Formula  Symmetry  Theory  Result  experimental value
6H-Ba4Ta2O9  P6_3/m, hexagonal  r2SCAN  volume per atom 17.7 Å3/atom  volume 17.83 Å³/atom (diffraction)
(001) Fe3Co4 surface  I4/mmm, tetragonal  r2SCAN  surface energy γ 2.79 J/m²  -